Q: What does DFT-LDA give for a 2D slab of zirconium nitride chloride?
A: The ionization energy is 6.93 eV.

Q: What does GGA-PBE give for a 2D slab of scandium(III) telluride (uniaxial strain ε_xx = +2%, x ∥ shortest lattice vector)?
A: The electron affinity χ is 4.72 eV.

Q: What does PET-OMat-S (machine-learned potential) give for ordered Ta0.25Nb0.75P (space group Cmmm, #65)?
A: The incompressibility is 179 GPa.

Q: What does r²SCAN give for Sr3CdIrO6 (space group R-3c)?
A: The total magnetic moment per atom is 0.09 μ_B/atom.

Task: estimate the GW (G₀W₀@PBE) result for ilmenite-type ZnGeO3 (space group R-3).
Answer: computed band gap 4.31 eV

Task: estimate the GGA-PBEsol result for ScNO4 (space group I4_1/amd, #141).
Answer: total (electronic + ionic) dielectric constant 16.8

Task: estimate the AM05 result for TaAg3 (space group Pm-3m, #221).
Answer: cell volume per atom 17.1 Å³/atom

In the lab, PbZr0.5Ti0.5O3 (alloy, P4mm) shows a refractive index of 2.54 (film, ellipsometry at 633 nm). In the lab, PbZr0.5Ti0.5O3 (perovskite, P4mm) shows an electronic permittivity of 5.64 (film, spectroscopic ellipsometry).
Task: estimate the GGA-PBEsol result for PZT 50/50 (space group Fm-3m, #225).
Answer: minimum optical phonon frequency ω_min at the Γ point (imaginary modes negative) -140.9 cm⁻¹, one-third of the trace of the high-frequency dielectric tensor 7.643, n_avg (long-wavelength limit, mean over directions) 2.765 and Δn (n_e − n_o) 0.000